Simulation summary

orthorhombic B11Ni2Ta2Ti3 (Imm2, orthorhombic)
functional: r²SCAN
volume: 9 Å³/atom

Pb2YSbO6 (C2/c)
functional: PBE
volume: 15 Å³/atom
lab value: volume = 14.33 Å³/atom (300 K, diffraction)

K3Fe2F7 (I4/mmm)
functional: r²SCAN+U fit to orders
magnon bandwidth by the fit to orders: 17 meV
Curie-Weiss temperature by the fit to orders: -139 K
magnon speed by the fit to orders: 6.8 km/s
mean-field Néel temperature by the fit to orders: 133 K

cubic BeO4S (P-43n, cubic)
functional: G₀W₀@r²SCAN, before the exciton
calculated band gap by G0W0, before the exciton: 10.71 eV

orthorhombic Cs2MgSn (Cmcm, orthorhombic)
functional: r²SCAN
formation energy: -0.2 eV/atom

rhombohedral Au3Ba4CsSb2 (R3m, rhombohedral)
functional: r²SCAN+rVV10
density: 7.22 g/cm³
energy above competing phases: 93 meV/atom
cohesive energy: 3.56 eV/atom

trigonal Cr2MoO6 (P312, trigonal)
functional: PBE
net magnetic moment: 0.0 μB/atom

hexagonal BO3Tl3 (P-62m, hexagonal)
functional: rev-vdW-DF2
calculated band gap: 1.0 eV

orthorhombic I6MgRbRh (Imma, orthorhombic)
functional: r²SCAN+rVV10
formation energy: -0.8 eV/atom

monoclinic FeNa3O4 (P2/c, monoclinic)
functional: r²SCAN+U
calculated least direct gap: 1.43 eV

Ni2PdBr6 (P2/m)
functional: r²SCAN+rVV10
remark: the magnetic order is undecided
net magnetic moment: 0.4 μB/atom

Fe3VO6 (R3), start: HSE06
functional: DFT (HSE06)
band gap of the HSE06 run from which G0W0 starts: 2.08 eV

Tl2MnFe2S5 (Imm2), transition: Néel
functional: r²SCAN fit to orders, Monte Carlo
Néel temperature by the fit to orders: 703 K

CaReF6 (R-3)
functional: r²SCAN
formation energy: -3.1 eV/atom

monoclinic FeNiO6Y2 (P21/c, monoclinic)
functional: r²SCAN+U
spin polarisation of a current along its best direction: 0.0 %
largest altermagnetic splitting: 0.00 eV
mean altermagnetic splitting: 0.000 eV
lead of the best altermagnetic order over the best other: -15.0 meV per magnetic atom

hexagonal Al2Mo (P6222, hexagonal)
functional: r²SCAN
volume: 15 Å³/atom

orthorhombic AlSc (Cmcm, orthorhombic)
functional: PBE
volume: 20 Å³/atom

hexagonal AuBiEu (P63mc, hexagonal)
functional: r²SCAN
net magnetic moment: 2.3 μB/atom

TiRhAs (P-62m)
functional: r²SCAN+rVV10
net magnetic moment: 0.0 μB/atom

orthorhombic BeF5Fe (Cmc21, orthorhombic), double counting: following, kelvin: 600
functional: PBEsol+DMFT at 600 K
magnetic ions' share of the states at the poorer edge of the gap by DMFT, taken as 0 if there is no gap or a wide band sets it: 53 %

orthorhombic B2O3 (Fmm2, orthorhombic)
functional: r²SCAN
calculated band gap: 5.8 eV
lab value: B2O3 (amorphous): optical gap = 7.2 eV

tetragonal Lu2O8SeZr (I-4, tetragonal)
functional: HSE06
calculated least direct gap: 4.74 eV

tetragonal As2KRu2 (I4/mmm, tetragonal)
functional: r²SCAN+rVV10
volume: 21 Å³/atom

tetragonal NaPZn (P4/nmm, tetragonal)
functional: r²SCAN
formation energy: -0.5 eV/atom